compound & symmetry & case & theory & result & expt. \\
\hline
tetragonal Pb$_2$FeTaO$_6$ & P4/mmm, no. 123 & biaxially strained by +2% in the (100) plane & GGA-PBE & electronic density of states near the Fermi level (within about 0.2 eV) 0.257 states/eV per atom; spin polarization near E$_F$ -56.34 %; largest local spin magnetic moment μ$_{spin}$ 3.580 Bohr magnetons; strain energy 8.068 meV per atom; average in-plane normal stress (+ tensile, − compressive) 5.053 GPa & unstrained Pb2FeTaO6 (alloy, R3m): ordered moment 3.08 μB (for Fe, 10 K, neutron powder diffraction) \\
hexagonal VMoN$_2$ & P$\bar{6}$m2, no. 187 & same cell size and shape as NbMoN$_2$ & TPSS & electronic density of states near the Fermi level (within about 0.2 eV) 0.503 states/eV per atom; average Fermi velocity 3.140 10⁵ m/s & - \\